HSE gives CsUAgS3 (Cmcm) a magnetic moment of 0.33 μB/atom.
PET-MAD-S 1.6 (machine-learned potential) predicts that AgH2OCl (Pmma) ((001) biaxial strain, ε = +1%) has a mean atomic volume of 14.3 A^3/atom.
r²SCAN predicts that V3Al2 (P4/mbm) (under 10 GPa) has a mean atomic volume of 13.4 A^3/atom.
GGA-PBEsol gives Ru2As3P (Pm) a hole effective mass (harmonic mean over directions) of 0.264 m_e, a modulus of rigidity (Hill average) of 121.2 GPa, a Young's modulus E in the Hill approximation of 296.2 GPa, a Poisson's ratio (Hill) of 0.222 and a polycrystalline longitudinal sound velocity of 6.543 km s⁻¹.
Measurements on unstrained Nb2O5 (orthorhombic T-phase, Pbam) find a band gap of 3.42 eV (powder, UV-vis spectroscopy). r²SCAN predicts that R-Nb2O5 (C2/m) (+1.2% uniaxial strain along [001]) has a theoretical direct band gap of 3.366 eV.
PET-OMat-S (machine-learned potential) predicts that Hg3Be2S5 (R3m) (ε = -3% along [0001], all other strain components zero) has a total energy per atom referenced to zero strain of 9.050 meV atom⁻¹ and a uniaxial stress (+ tensile, − compressive) of -4.558 GPa.
r2SCAN+SOC predicts that ScPd2Sb (P63/mmc) has an electronic DOS in a window of about ±0.4 eV centered on the Fermi energy of 0.536 states/eV per atom and a structural energy difference relative to the Fm-3m form of 20.06 meV atom⁻¹.
In experiments on LaCu5 (P6/mmm), the formation enthalpy is -75.7 kJ/mol, or -0.131 eV/atom (298 K). r2SCAN+SOC predicts that LaCu5 (F-43m) has an E_f of -0.09 eV/atom.
rVV10 predicts that C4H12Ag2N4O8Pt (P21/c) (remark: doubtful) has a hole effective mass (harmonic mean over directions) of 1.012 m_e.
GAM predicts that K2Ga2As3 (P21/c) (uniaxial strain ε = +1.5% along [100]) has a conduction-band effective mass of 0.16 m_e.
HSE predicts that Hf3CoNi2Si3 (P3m1) (uniaxial strain ε = +4.5% along [0001]) has an electronic DOS in a window of about ±0.2 eV centered on the Fermi energy of 0.451 states/eV per atom.
EAM (force field) gives Co2Cu (P-3m1) a mean atomic volume of 11.4 A^3/atom.
r2SCAN+D3(BJ) gives B5PAs3Sb (R3m) (-0.5% biaxial strain in the (0001) plane) a conduction-band effective mass of 0.31 m_e.
HSE predicts that Rb2CaMgSb2 (P-4m2) (uniaxial strain ε = -0.5% along [001]) has a theoretical direct band gap of 1.825 eV, a total energy per atom referenced to zero strain of 0.083 meV atom⁻¹ and a uniaxial stress (+ tensile, − compressive) of -0.125 GPa.
In experiments on InP (F-43m), the band gap is 1.34 eV (zincblende, 298 K, direct). r2SCANh gives indium monophosphide a theoretical direct band gap of 1.591 eV.
MACE-MPA-0 (machine-learned potential) predicts that BAl6As6Sb (R3m) has a lowest optical phonon frequency at Γ (imaginary shown as negative) of 32.77 cm⁻¹.
In the lab, BaCu2O2 (I41/amd) shows a volume of 16.48 Å³/atom (diffraction). vdW-DF3-opt2 gives BaCu2O2 (I41/amd) a mean atomic volume of 16.5 A^3/atom.
WC gives TiTa2W4 (C2/m) (remark: doubtful: it includes the strain energy of another functional's geometry) an E_f of -0.06 eV/atom.
GGA-PBEsol predicts that ZrMoWO8 (Cm) (+0.75% uniaxial strain along [010]) has an a-axis length of 9.689 Å, a unit cell dimension b of 6.064 Å, a lattice parameter c of 6.292 Å, a ρ of 4.537 g/cm³, an avg. NN distance r_NN of 1.811 Å and a minimum first-shell coordination distance d_min of O of 1.760 Å.
LDA+SOC predicts that Li2SnBr6 (P-31m) has a conduction-band effective mass of 0.40 m_e.
HSE gives LaPd6As (P4/mmm) an electronic DOS in a window of about ±0.2 eV centered on the Fermi energy of 0.298 states/eV per atom.
r²SCAN predicts that Hg3ZnS2Te2 (P3m1) ((0001) biaxial strain, ε = -1.2%) has a mean atomic volume of 28.6 A^3/atom.
RPA@PBEsol predicts that theta-MnN (I4/mmm) (remark: doubtful: it includes the strain energy of another functional's geometry) has an E_f of -0.27 eV/atom.
HSE06+BSE predicts that NaSrPbNbO6 (F-43m) has an index of refraction at 589 nm (excitons included) of 2.252.